Calculated properties

Q: What does DFT-r2SCAN give for tetragonal BeTeO4 in I-4 (under +5.4% shear between [100] and [001])?
A: The lowest optical phonon at the zone centre (negative if imaginary) is 156.3 cm⁻¹, the mean electronic relative permittivity is 2.864 and the long-wavelength refractive index (mean over directions) is 1.692.

Q: What does DFT-PBE give for ScCuMn2S4 in P4/mmm (at 2 GPa)?
A: The volume is 15.7 Å³ per atom.

Task: estimate the PW91 result for ruthenium (-2.4% (10-10) biaxial strain, out-of-plane dimension fixed) (remark: without LO-TO splitting).
Answer: top optical phonon 294 cm⁻¹

Task: estimate the SevenNet-0 (machine-learned potential) result for rhombohedral Ru2PtAgAl4 in R-3m.
Answer: bulk modulus 171 GPa

Task: estimate the PET-OMat-S (machine-learned potential) result for tetragonal aluminum niobate in P-421m.
Answer: lowest optical phonon at the zone centre (negative if imaginary) -126.0 cm⁻¹

Q: What does DFT-r2SCAN give for monoclinic ordered Ga0.25Al0.75N in Pm (-1% (010) biaxial strain)?
A: The lowest optical phonon at the zone centre (negative if imaginary) is 182.7 cm⁻¹, the mean electronic relative permittivity is 4.445 and the long-wavelength refractive index (mean over directions) is 2.108.

Q: What does DFT-PBEsol give for monoclinic lithium zirconate in C2/c (+1% (001) biaxial strain)?
A: The computed smallest direct gap is 3.857 eV.
Experimentally, unstrained Li2ZrO3 (C2/c) has a smallest direct gap of 5.5 eV (powder, UV-vis diffuse reflectance).

Q: What does optB88-vdW give for an atomically thin sheet of platinum ditelluride (+2% in-plane biaxial strain) (remark: without LO-TO splitting)?
A: The top optical phonon is 169 cm⁻¹.

Task: estimate the PBEsol+D3(BJ) result for BeMg3Hg3Se7 in R3m (remark: doubtful: the gap is so narrow that the bands may be inverted).
Answer: mean electron mass 0.06 electron masses

Task: estimate the DFT-PBE result for orthorhombic Ho3Ni2Al9 in Immm.
Answer: volume 18.0 Å³ per atom

Q: What does DFT (LDA) give for hexagonal LaInGa in P-6m2?
A: The density of states within about 0.2 eV of the Fermi level is 0.567 states/eV per atom and the mean Fermi velocity is 4.801 10⁵ m/s.

Task: estimate the GFN1-xTB (tight binding) result for TaW7 in C2/m (-1.5% biaxial strain in the (001) plane).
Answer: energy relative to the unstrained cell 16.14 meV/atom and mean in-plane stress, positive in tension -11.00 GPa

Q: What does PET-OMat-S+D3(BJ) (machine-learned potential) give for trigonal ordered AlTe0.25Se0.5S0.25 in P3m1 (remark: without LO-TO splitting)?
A: The top optical phonon is 458 cm⁻¹.

Q: What does optB88-vdW give for orthorhombic RuIrCo in Imm2?
A: The density of states within about 0.2 eV of the Fermi level is 1.167 states/eV per atom, the mean Fermi velocity is 3.693 10⁵ m/s, the spin polarisation near the Fermi level is -14.21 % and the largest spin moment on one atom is 0.679 μB.

Q: What does DFT-r2SCAN give for rhombohedral ordered Cd0.5Zn0.5S0.5Se0.5 in R3m (+1% (0001) biaxial strain)?
A: The volume is 24.3 Å³ per atom.

Task: estimate the vdW-DF-cx result for tetragonal Cd2HfPbO6 in I4/m (keeping the Cd2HfSnO6 lattice).
Answer: computed smallest direct gap 0.964 eV

Q: What does DFT-r2SCAN give for monoclinic zinc pyroarsenate in C2/m (+1% strain applied along the [010] axis)?
A: The longest distance from O to its first shell of neighbours is 1.716 Å and the mean transverse strain is -0.355 %.

Task: estimate the revPBE result for L12 TiNi3 in Pm-3m.
Answer: mean Fermi velocity 2.468 10⁵ m/s

Q: What does PW91 give for rhombohedral ordered CdS0.5Se0.25Te0.25 in R3m (remark: doubtful: the gap is so narrow that the bands may be crossed or inverted)?
A: The computed smallest direct gap is 0.033 eV.

Q: What does DFT-PBE give for orthorhombic VReIrPt in Pmm2?
A: The computed band gap is 0.00 eV.

Task: estimate the DFT-PBE result for LaYAl2O6 in I-42m (-1.2% uniaxial strain along [100]).
Answer: computed band gap 3.60 eV

Q: What does GW (G0W0 from PBE) give for cubic barium titanate in Pm-3m?
A: The computed band gap is 2.92 eV.
When BaTiO3 (Pm-3m) is measured, the band gap is 3.41 eV (thermal gap from high-temperature equilibrium conductivity (above 600 C), conductivity minimum vs PO2).

Q: What does non-SCC DFTB+LJ (tight binding) give for hexagonal boron nitride in P63/mmc (+0.5% (0001) biaxial strain)?
A: The mean electron mass is 0.62 electron masses.

Q: What does DFT-r2SCAN give for rhombohedral ordered In1.5Ga0.5S3 in R3?
A: The computed band gap is 0.92 eV.